## TlInSe2 (thallium indium selenide) (R3m, no. 160)
vdW-DF-cx results
mean atomic volume: 27.4 Å^3/atom
expt.: TlInSe2 (I4/mcm): volume 27.90 Å³/atom (diffraction)

## Hf4SnPbAs6 (I-42m, no. 121), +1.6% biaxial strain in the (100) plane
r²SCAN results
mean atomic volume: 21.0 Å^3/atom

## YCu2GeSi (I4mm, no. 107)
PET-OMat-S (machine-learned potential) results
mean atomic volume: 16.4 Å^3/atom

## wurtzite BP (P63mc), -1.6% uniaxial strain along [0001]
GGA-PBEsol results
mean atomic volume: 11.4 Å^3/atom
expt.: unstrained BP (F-43m): volume 11.77 Å³/atom (diffraction)

## MgAuZn2 (P4/mmm, no. 123)
GGA-PBEsol results
mean atomic volume: 15.7 Å^3/atom

## RbAuC2 (P4_2/mmc, no. 131)
GGA-PBEsol results
mean atomic volume: 26.4 Å^3/atom

## Ge2S3Se (Pm, no. 6), -2% biaxial strain in the (100) plane
LDA results
mean atomic volume: 19.0 Å^3/atom

## KCdCl2Br (P4/mmm, no. 123)
LDA results
mean atomic volume: 28.1 Å^3/atom

## KTlBa2Br6 (R3, no. 146)
HSE results
mean atomic volume: 43.7 Å^3/atom

## CuAgHgI4 (I-4)
BEEF-vdW results
mean atomic volume: 38.9 Å^3/atom

## Cs2NaNbSe4 (I-42m)
MS1 results
mean atomic volume: 36.8 Å^3/atom

## Ag2Au2Br3Cl5 (P1, no. 1)
rVV10 results
mean atomic volume: 25.8 Å^3/atom

## Cd2ZnSeTe2 (C222, no. 21)
r²SCAN results
mean atomic volume: 27.6 Å^3/atom

## In2Al2N3Sb (C2, no. 5)
PET-OMAD-S (machine-learned potential) results
mean atomic volume: 16.2 Å^3/atom

## In2Sn (C2/m, no. 12)
HSE results
remark: doubtful: it relaxed to a cell whose proportions differ from the given one's by over 8%
mean atomic volume: 26.8 Å^3/atom

## CdGa4Bi4S (R3m, no. 160)
MACE-MPA-0 (machine-learned potential) results
mean atomic volume: 31.3 Å^3/atom